Simulation summary

When TiGeP2O (Cc) is calculated with LAK, the formation enthalpy is -0.82 eV atom⁻¹.
We ran HISS on ZrHf5O6 (P-6, hexagonal) (shear strain of +3% between the [1-100] and [0001] directions) (remark: doubtful) and found that its computed bandgap is 0.30 eV.
When CdI2-type SnSe2 (shear strain of +1.12% between the [11-20] and [0001] directions) is calculated with HSE06+D3 (remark: doubtful: the k-points may have missed a band edge, or a crossing of bands), the computed bandgap is 1.49 eV. When unstrained SnSe2 (P-3m1) is measured, the band gap is 1.05 eV (approximate value).
We ran DFT-HSE06 on Zn2BeTe3 (P3m1, trigonal) (under an applied pressure of 2 GPa) and found that its lowest q = 0 optical phonon frequency ν_opt (minus sign if imaginary) is 39.91 1/cm.
We ran DFT-HSE06 on CdCsAs (P4/nmm, tetragonal) and found that its computed bandgap is 0.84 eV.
When GaMgNiRu (F-43m, cubic) is calculated with rVV10, the lowest q = 0 optical phonon frequency ν_opt (minus sign if imaginary) is 177.1 1/cm.
When Sn5S4Te (R-3m) is calculated with PET-OMat-S (machine-learned potential), the lowest q = 0 optical phonon frequency ν_opt (minus sign if imaginary) is -52.87 1/cm.
We ran DFT (LDA) on InAgCa2 (Fm-3m, cubic) and found that its lowest q = 0 optical phonon frequency ν_opt (minus sign if imaginary) is 68.07 1/cm.
We ran DFT-PBEsol on Mg4NaSb3 (P4/mmm, tetragonal) (under an applied pressure of 2 GPa) and found that its mean atomic volume is 26.9 Å3/atom.
When SnSi4C (Imm2, orthorhombic) (under an applied pressure of 8 GPa) is calculated with DFT-r2SCAN, the lattice parameter a is 3.500 Å, the lattice constant b is 3.733 Å, the cell length c is 15.84 Å, the density is 3.901 g/cm3, the mean nearest-neighbour distance is 2.158 Å and the minimum first-shell distance around Sn is 2.208 Å.
We ran DFT (LDA) on NiPtMo2 (Pmm2, orthorhombic) (with the lattice vectors of Mo2PtAg) and found that its DOS near EF (about ±0.2 eV) is 0.888 states/eV per atom and its mean carrier speed at the Fermi energy is 3.148 10⁵ m/s.
We ran BLYP on ZnNaRbO2 (I4mm, tetragonal) and found that its mean atomic volume is 21.7 Å3/atom.
We ran DFT-r2SCAN on ordered Mg0.25Cd0.75Te (P3m1, trigonal) (+2% strain applied along the [1-100] axis) and found that its strain-induced change in total energy is 1.669 meV per atom and its uniaxial stress σ (positive in tension) is 0.777 GPa.
When WCuNi2 (I-4m2) is calculated with DFT-r2SCAN, the lowest q = 0 optical phonon frequency ν_opt (minus sign if imaginary) is 172.4 1/cm.
When SnTa5 (Cmmm, orthorhombic) is calculated with DFT (LDA) (remark: doubtful: it includes the strain energy of another functional's geometry), the formation enthalpy is -0.02 eV atom⁻¹.
We ran EAM (force field) on AgPt6Mg (Fm-3m, cubic) and found that its mean atomic volume is 15.3 Å3/atom.
We ran AM05 on Rb2K2LiF5 (C2/m, monoclinic) (remark: doubtful: it includes the strain energy of another functional's geometry) and found that its formation enthalpy is -2.58 eV atom⁻¹.
When CoAs2 (P2_1/c, monoclinic) is calculated with DFT-PBEsol, the mean atomic volume is 15.0 Å3/atom. In experiments on CoAs2 (P21/c), the volume is 15.42 Å³/atom (diffraction).
When Li7O2Cl3 (I4/mmm, tetragonal) (under an applied pressure of 1.5 GPa) is calculated with DD-RSH-CAM, the computed lowest direct band-gap energy E_dir is 9.017 eV.
When K3Y2LuTe6 (C2/m) is calculated with DFT-r2SCAN, the Lu–neighbour distance averaged over the 6 closest atoms is 3.060 Å and the Y–neighbour distance averaged over the 6 closest atoms is 3.105 Å.
When Heusler GaCo2Hf (-2% strain applied along the [111] axis) is calculated with AM05, the DOS near EF (about ±0.2 eV) is 0.547 states/eV per atom, the mean carrier speed at the Fermi energy is 3.113 10⁵ m/s, the spin polarization near the Fermi level is 36.03 %, the maximum local spin moment is 0.504 μB, the strain-induced change in total energy is 4.697 meV per atom and the uniaxial stress σ (positive in tension) is -5.875 GPa.
When InAlPSb (Pmc21) is calculated with DFT (LDA), the formation enthalpy is -0.26 eV atom⁻¹.
We ran DD-RSH-CAM on CsRb2Ir3S6 (Cm) (+2% biaxial strain in the (001) plane) and found that its computed bandgap is 2.69 eV.
When BaNaSeF (P4/nmm, tetragonal) is calculated with DFT-PBEsol, the stiffness matrix element C13 is 29.36 GPa, the stiffness matrix element C33 is 53.30 GPa, the stiffness matrix element C44 is 24.89 GPa, the Hill-averaged Poisson ratio is 0.275, the polycrystalline longitudinal sound velocity is 3.873 km/s and the transverse sound velocity vt of the polycrystalline aggregate is 2.159 km/s.